Li10GeP2S12 in P42mc
functional: DFT-PBEsol
mean atomic volume: 18.8 Å³/atom

HgZn4SeTe4 in Cm, at 6 GPa
functional: Stillinger-Weber (force field)
mean atomic volume: 25.9 Å³/atom

CoPt2Ni3Si6 in P4mm
functional: DFT-r2SCAN
mean atomic volume: 12.5 Å³/atom

ReMoPAs3 in Cm
functional: MACE-MPA-0 (machine-learned potential)
mean atomic volume: 16.1 Å³/atom

In3AsSb2 in P-3m1
functional: PET-OMAD-S (machine-learned potential)
mean atomic volume: 25.8 Å³/atom

Zr3Ti3GaBi2 in P-62m, +2.4% biaxial strain in the (0001) plane
functional: MACE-MPA-0 (machine-learned potential)
mean atomic volume: 21.3 Å³/atom

CaAg2AlSe4 in I222
functional: DFT-r2SCAN
mean atomic volume: 23.9 Å³/atom

ICl3 in P-1
functional: rev-vdW-DF2
mean atomic volume: 29.8 Å³/atom
measured: volume 30.47 Å³/atom (diffraction)